First-principles data

compound, symmetry, case, experiment, method, remark, average volume per atom [A^3/atom]
intermetallic HfRhPtZn, "I-4m2, #119", -, -, OFR2, -, 15
SiC, "Pnnm, #58", -, "SiC (24-layer polytype, R3m): volume = 10.37 Å³/atom (diffraction)", DFT (r2SCAN), -, 11
intermetallic Rh₅Pt₄, "I4/mmm, #139", +1.5% strain applied along the [110] axis, -, SevenNet-l3i5 (machine-learned potential), -, 15
MnB (manganese boride), "I4₁/amd, #141", -, MnB (Pnma): volume = 8.58 Å³/atom (diffraction), hybrid DFT (HSE06), doubtful, 9
intermetallic Pt₂Ag, "I4/mmm, #139", -, -, DFT-PBEsol, -, 15
Cd2Mg3Se5, I-4m2, -, -, DFT (r2SCAN), -, 27
C2H6O6, P21/c, at 3 GPa, "C2H6O6 (P21/c) at ambient pressure: volume = 8.73 Å³/atom (100 K, diffraction)", rVV10, -, 7
ordered Sn₁.₅Si₁.₅Pb, "P3m1, #156", under 3 GPa pressure, -, MS-B86bl, -, 29
Ba₄CuO₅ (barium copper oxide), "I4/m, #87", -, -, MACE-MPA-0 (machine-learned potential), -, 19
Ba4PbO5, I4/m, -, -, hybrid DFT (HSE06), -, 20
intermetallic Hf₄Co, "Ibam, #72", -, -, MACE-MPA-0 (machine-learned potential), -, 20
intermetallic TiTa₁₅, "Pm-3m, #221", -, -, PET-OMat-S (machine-learned potential), -, 18